formula	symmetry	case	experiment	method	remark	result
Sr3Al2Hf3O12	R3	neutral oxygen vacancy (VO) (site 3 of 4), simulation box of 40 atoms	-	DD-RSH-CAM	-	theoretical widest gap near the Fermi level 3.890 eV; theoretical gap between filled and empty levels 3.502 eV
CaGe2O5	P-1	-	-	HSE06 hybrid DFT	-	theoretical widest gap near the Fermi level 4.644 eV; theoretical gap between filled and empty levels 4.644 eV
Rb3AuSn4	Pmmn	nickel-for-gold substitution (NiAu), 1/4 substitution	-	HSE06 hybrid DFT	doubtful: a hybrid seldom loses a moment, so this one has probably kept a false state from its start	theoretical widest gap near the Fermi level 0.690 eV; theoretical gap between filled and empty levels 0.000 eV; net spin moment of the cell 0.001 μB; largest spin moment on one atom 0.015 μB
Al3PO7	R3m	neutral oxygen vacancy (VO) (2-fold site), simulation box of 33 atoms	-	DFT (PBEsol)	-	theoretical widest gap near the Fermi level 4.621 eV; theoretical gap between filled and empty levels 4.621 eV
wurtzite-stannite Cu2CdSiS4	-	-	optical gap = 2.52 eV (at an unstated temperature, by diffuse reflectance spectroscopy)	DD-RSH-CAM	-	theoretical widest gap near the Fermi level 3.018 eV; theoretical gap between filled and empty levels 3.018 eV
ordered AlSb0.75P0.25	P-43m	-	-	HSE06 hybrid DFT	-	theoretical widest gap near the Fermi level 1.462 eV; theoretical gap between filled and empty levels 1.462 eV
GaAlPAs	P3m1	Ge substituting for P, 1 in 9	-	mTASK	-	theoretical widest gap near the Fermi level 1.966 eV; theoretical gap between filled and empty levels 0.000 eV
tetragonal strontium titanate	-	tellurium-for-titanium substitution (TeTi), 1/8 substitution	undoped SrTiO3 (I4/mcm): band gap = 3.2 eV (single crystal, 4.2 K, spectroscopic ellipsometry)	GAM	-	theoretical widest gap near the Fermi level 0.619 eV; theoretical gap between filled and empty levels 0.305 eV